DFT results

| crystal | space group | functional | remark | result | experiment |
|---|---|---|---|---|---|
| BaPdI4O12 | P1 | DFT-PBE | - | volume 18.1 Å³ per atom | volume = 16.60 Å³/atom (293 K, diffraction) |
| RbAuF4 (rubidium tetrafluoroaurate(III)) | C2/m | DFT (r2SCAN) | - | electronic permittivity by r2SCAN 2.17 | - |
| YNiB2 | Cmcm | DFT (r2SCAN) | - | volume 11.6 Å³ per atom | - |
| Co5Ti4Si4 | P-43m | DFT (r2SCAN) | - | formation energy -0.62 eV per atom | - |
| BaWO4 (barium tungsten oxide) | I-4 | PBE0 | - | formation energy -2.54 eV per atom | BaWO4 (tetragonal, I41/a): formation enthalpy = -1634 kJ/mol |
| thortveitite-type copper diarsenate | - | DFT (r2SCAN) | - | volume 12.4 Å³ per atom | Cu2As2O7 (C2/c): volume = 12.40 Å³/atom (293 K, diffraction) |
| Ag2PtCl6 (silver hexachloroplatinate(IV)) | P-31m | DFT-PBE | - | volume 23.0 Å³ per atom | - |
| Rb2NaYbF6 | Fm-3m | DFT-PBEsol | the magnetic order is undecided | net magnetic moment 0.10 μB per atom | - |